First-principles data

Crystal & Symmetry & Case & expt. & Theory & Calculated band gap Eg [eV] \\
\hline
PF₃ (trifluorophosphine) & Ama2, No. 40 & under 8 GPa & - & HSE06+D3 & 7.24 \\
Y2BiSe & Fd-3m & on the lattice of Y2BiTe & - & DFT-PBEsol & 0.00 \\
Ba1 In1 O6 Sb1 Sr1 & F4̄3m, No. 216 & - & - & DFT-r2SCAN & 1.84 \\
ZrTiPt2Si2 & P-4m2 & - & - & vdW-DF-cx & 1.03 \\
Po1 Zr1 & P6₃/mmc, No. 194 & ε = +1.5% along [11̄00], all other strain components zero & - & MS1 & 0.00 \\
SrTaNO2 & Pmc21 & +2% uniaxial strain along [010] & unstrained SrTaNO2 (alloy, I4/mcm): band gap = 2.11 eV & TASK & 2.18 \\
Ag1 Al6 Sn1 & P4/mmm, No. 123 & in the AgGa₆Sn lattice & - & DFT-PBEsol & 0.00 \\
C₁₃H₁₇Cl₂N₅O₂Pt & P1̄, No. 2 & - & - & BEEF-vdW & 1.53 \\
Bi1 C2 P3 Y8 & Amm2, No. 38 & - & - & BEEF-vdW & 0.00 \\
Ba₂SiO₄ (dibarium silicate) & P2₁/m, No. 11 & - & - & DFT-r2SCAN & 5.23 \\
Hf1 S12 Sn4 Zr3 & Pm, No. 6 & - & - & DFT-HSE06 & 1.72 \\
As2 S1 Se2 & R3̄m, No. 166 & +1.2% strain applied along the [112̄0] axis & unstrained As2 S1 Se2 (amorphous): optical gap = 1.62 eV (298 K, glass; edge at 15% transmission, 0.178 cm thick (absorption about 8 cm-1), optical transmission) & HSE06+D3 & 0.89 \\
Cs1 H1 Mo1 O9 P2 & P2₁/c, No. 14 & - & - & DFT-PBEsol & 3.16 \\
NbO & P-6m2 & - & NbO (NaCl type, Pm-3m): band gap = 0 eV (a metal, no gap) & DFT-HSE06 & 0.00 \\
Al7 Ir5 & P3m1, No. 156 & - & - & DFT-HSE06 & 0.00 \\
KNbO₃ (potassium niobium oxide) & Pm3̄m, No. 221 & +2% strain applied along the [001] axis & - & DFT-r2SCAN & 1.87 \\
Hg2 Mg1 Te6 Zn3 & P3m1, No. 156 & under biaxial strain of -2.4% in the (101̄0) plane & - & HSEsol & 1.03 \\
LiCu8 & I4/mmm & - & - & WC & 0.00 \\
Zr3Ta3Ir2 & Pmm2 & - & - & DFT (LDA) & 0.00 \\
Mg1 Te2 Zr1 & P6₃/mmc, No. 194 & - & - & GW (G0W0 from r²SCAN) & 0.49 \\
Be1 Hg3 S4 & P4̄3m, No. 215 & under biaxial strain of -1.2% in the (001) plane & - & M06-SX & 1.52 \\
Cu1 Ir1 Mo1 W1 & Pmm2, No. 25 & - & - & DFT-PBEsol & 0.00 \\
Br6 Cr1 Mg1 & R3̄, No. 148 & - & - & OFR2 & 0.00 \\
Heusler MnCo₂Si & Fm3̄m, No. 225 & under biaxial strain of -2% in the (111) plane & unstrained MnCo2Si (full-Heusler, Fm-3m): band gap = 0 eV (metallic, no gap) & DFT-HSE06 & 0.00 \\
RuPtRhAl & F-43m & - & - & rVV10 & 0.00 \\
Au12 Sb1 Sn3 & Fmm2, No. 42 & - & - & DFT-r2SCAN & 0.00 \\
Hf1 S5 Se1 Sn2 & Cm, No. 8 & - & - & r²SCANh & 1.44 \\
Cu1 Ni4 Pt3 & I4/mmm, No. 139 & under 5 GPa & - & DFT-PBEsol & 0.00 \\
BaMg2As2O8 & R-3 & - & - & DFT-HSE06 & 5.77 \\
SiGeS4 & P2221 & - & - & CAM-B3LYP & 6.81 \\
MoCl₃ (molybdenum(III) chloride) & Pm3̄m, No. 221 & under 0.5 GPa & - & SCAN & 0.00 \\
B4 Ni1 Pd7 & Cm, No. 8 & -0.8% strain applied along the [001] axis & - & DFT-PBEsol & 0.00 \\